Crystal  Symmetry  Functional  Computed energy band gap [eV]  expt.
manganese(II) oxide  No. 8  B1WC  1.59  MnO (Fm-3m): band gap 3.9 eV